Computed values

compound & space group & experiment & theory & volume [Å³ per atom] \\
\hline
magnesium thiogallate (MgGa$_2$S$_4$) & I$\bar{4}$ & MgGa2S4 (C2/c): volume = 20.81 Å³/atom (diffraction) & DFT-r2SCAN & 22.2 \\
CaPbCl6 & R-3 & - & r²SCAN+rVV10 & 26.7 \\